Calculated properties

Ti2Al3Pt3 (space group R-3m), 1 + 1 superlattice by OFR2 (remark: doubtful: it includes the strain energy of another functional's geometry) => formation enthalpy -0.8 eV/atom
NaLiTi2S4 (space group P21/m), 2 + 2 superlattice by r²SCAN => calculated band gap 0.0 eV
BaSrSe4Te2 (space group P-4), 1 + 1 superlattice by MACE-MPA-0 (machine-learned potential) => formation enthalpy -1.0 eV/atom
NpO2F2, freestanding sheet by BEEF-vdW => net spin moment 0.2 μB per atom
Cr2CN (space group P-6m2), 1 + 1 superlattice by LAK (remark: doubtful: it includes the strain energy of another functional's geometry) => formation enthalpy 0.0 eV/atom
FeNiZn4Cd2 (space group P4/mmm) by LDA => near-Fermi-level density of states (DOS, window half-width ≈ 0.4 eV) 0.545 states/eV per atom, spin polarization around the Fermi energy -30.66 %, largest local magnetic moment (spin contribution) 2.033 Bohr magnetons
ZrTiMo2Mg2C2 (space group P3m1), 2 + 2 superlattice by HSE12 => calculated band gap 0.0 eV
ScGaInAlN4 (space group P1), 2 + 2 superlattice by GGA-PBEsol => median optical transition energy 6.152 eV
YLuLa6O2 (space group P4/mmm), 1 + 1 superlattice by HSE06 => near-Fermi-level density of states (DOS, window half-width ≈ 0.4 eV) 0.744 states/eV per atom
half-Heusler TmPdSb by HSE06 (remark: doubtful: the run may have ended in a false, metastable or unconverged electronic or spin state) => calculated band gap 0.0 eV [experiment: band gap = 0.09 eV (single crystal, Arrhenius fit of resistivity)]
TaZn3 (space group P-6m2) by r²SCAN => cell parameter a 2.837 Å, c 8.879 Å, volumetric mass density 10.12 g cm⁻³, mean distance to the closest neighbouring atom 2.716 Å, mean Zn–neighbor distance (12 nearest neighbors) 2.784 Å
Hf2Zr2MnFe3 (space group P4mm), 2 + 2 superlattice by GGA-PBEsol => volume 15 Å3/atom
BaCaMg4Sb4 (space group Cmmm), 1 + 1 superlattice by LDA => median optical transition energy 2.635 eV
GdIr3C (space group Pm-3m) by PET-OMat-S (machine-learned potential) => G_Hill 74.87 GPa, VRH Young's modulus 202.6 GPa, elastic stiffness constant C11 314.4 GPa, elastic stiffness constant C12 187.9 GPa, elastic stiffness constant C44 83.78 GPa, highest Gamma-point phonon wavenumber of the calculated cell 362.2 cm^-1
Ga2SSe2 (space group I4_1md) by r²SCAN => strong optical absorption onset E_onset at 10 μm⁻¹ 3.425 eV, power reflection coefficient at 589 nm 19.63 %, n(589 nm) 2.591, imaginary refractive index (589 nm) 0.001, n(193 nm) 2.196, imaginary refractive index (193 nm) 1.979
MnCdSe2 (space group P-6m2), 2 + 2 superlattice by GGA-PBEsol (remark: not the ground state) => volume 21 Å3/atom
NbS2 (space group R-3m) by LDA (VWN) => near-Fermi-level density of states (DOS, window half-width ≈ 0.4 eV) 0.530 states/eV per atom
Ba2Au3Al4As (space group P-4m2) by GGA-PBEsol => volume 22 Å3/atom
Ba3GeO (space group Pm-3m) by SevenNet-l3i5 (machine-learned potential) => incompressibility 38 GPa
MnRhCoAl (space group F-43m) by HSE06 => net spin moment 1.2 μB per atom
Ag2AlGaO4 (space group P-3m1), 3 + 3 superlattice by LDA (remark: doubtful: it includes the strain energy of another functional's geometry) => formation enthalpy -2.0 eV/atom
V2InC (space group P6_3/mmc) by vdW-DF (remark: doubtful: it includes the strain energy of another functional's geometry) => formation enthalpy -0.3 eV/atom
LaYOs4 (space group Pmma), 2 + 2 superlattice by GGA-PBEsol => volumetric mass density 15.04 g cm⁻³, mean distance to the closest neighbouring atom 2.759 Å, cell parameter a 5.274 Å, b-axis lattice constant 5.377 Å, c 7.702 Å, mean Y–neighbor distance (16 nearest neighbors) 3.155 Å
Ga2RuIr (space group Fm-3m) by GGA-PBEsol => calculated band gap 0.0 eV
HfTiW4N2 (space group P4mm), 1 + 1 superlattice by MACE-MPA-0 (machine-learned potential) => volume 13 Å3/atom
Mg2Ga2S5, freestanding sheet, two layers, parallel, S over Ga by r²SCAN+D3(BJ) => IP 5.7 eV
L12 TaCo3 by HSE06 => calculated band gap 0.0 eV
VRu3 (space group Pm-3m) by MACE-MPA-0 (machine-learned potential) => incompressibility 262 GPa
MgCdTe2 (space group Pmmn), 2 + 2 superlattice by GGA-PBEsol => volume 26 Å3/atom
LuOBr, freestanding sheet, two layers, turned 180°, Br over O by mBEEF => IP 7.8 eV
Fe2CoPdNi4 (space group P4/mmm), 1 + 1 superlattice by GGA-PBEsol => net spin moment 1.3 μB per atom
Ta2AsP (space group Cm) by r²SCAN => volume 17 Å3/atom